r²SCAN+D3(BJ) gives N3I (iodine azide) [Cmc21, No. 36] (at p = 4 GPa) a hole effective mass (harmonic mean over directions) of 3.420 m₀.
r²SCAN+rVV10 gives ZrSeTe [P3m1, No. 156] ((0001) in-plane biaxial strain of +1.2%) an average volume per atom of 29 Å³/atom.
GGA-PBEsol gives α-MnMoO4-type chromium vanadate (at p = 4.5 GPa) an average volume per atom of 11 Å³/atom. Experiment gives CrVO4 (C2/m) at ambient pressure a volume of 11.66 Å³/atom (293 K, diffraction).
GGA-PBEsol predicts that K2BaMnV2O8 [P-3m1] (+2% biaxial strain in the (11-20) plane) (remark: doubtful) has a hole effective mass (harmonic mean over directions) of 7.033 m₀.
CHGNet 0.3.0 (machine-learned potential) gives RuNi4Al5 [P3m1, No. 156] (at p = 2 GPa) an average volume per atom of 13 Å³/atom.
SevenNet-l3i5 (machine-learned potential) predicts that Zn2TeSO8 [P-4m2, No. 115] has an average volume per atom of 23 Å³/atom.
rev-vdW-DF2 gives Ga4BN4As [R3m, No. 160] (at p = 4 GPa) an average volume per atom of 12 Å³/atom.
PBEsol+DMFT gives NbMnRuGa [F-43m, No. 216] a maximum long-time d-shell magnetic moment in the paramagnetic phase of 1.220 Bohr magnetons, a maximum short-time (τ = 0) d-shell moment of 2.244 Bohr magnetons and a m*/m_band of 1.954.
optB88-vdW predicts that Nb2Sn3S10 [C2/m, No. 12] (remark: doubtful: it includes the strain energy of another functional's geometry) has an E_f of -0.8 eV per atom.
LDA (VWN) predicts that MnBiO3 [Pm-3m, No. 221] has a density of states within about 0.2 eV of the Fermi energy of 0.334 states/eV per atom, a spin polarization near the Fermi level of -34.71 % and a maximum local spin moment of 3.113 Bohr magnetons. As measured, MnBiO3 (monoclinic perovskite, C2) has an ordered moment of 3.2 μB (for Mn, 20 K, neutron powder diffraction).
HSE06+D3 gives SrBi2O4 [C2/m, No. 12] an average volume per atom of 19 Å³/atom.
GGA-PBEsol gives simple cubic bismuth a crystallographic density Dx of 10.37 g/cm³, a mean NN distance of 3.223 Å, a unit-cell parameter a of 3.223 Å and a ⟨d⟩ from the Bi site to its 6 NNs of 3.223 Å. In experiments on Bi (R-3m), the density is 9747 kg/m³.
MACE-MPA-0 (machine-learned potential) gives RhCo6Pt [P-6m2, No. 187] (remark: without LO-TO splitting) a maximum zone-center phonon frequency (no LO-TO splitting) of 239 cm⁻¹.
vdW-DF-cx predicts that V3Al [P4/mmm] (remark: doubtful: it includes the strain energy of another functional's geometry) has a relative total energy (P63/mmc phase taken as zero) of -64.69 meV atom⁻¹.
WC gives CsBrF2 [P63/mmc, No. 194] a hole effective mass (harmonic mean over directions) of 3.507 m₀.
r²SCAN gives CsK2InBr4 [I4/mmm, No. 139] a hole effective mass (harmonic mean over directions) of 0.511 m₀.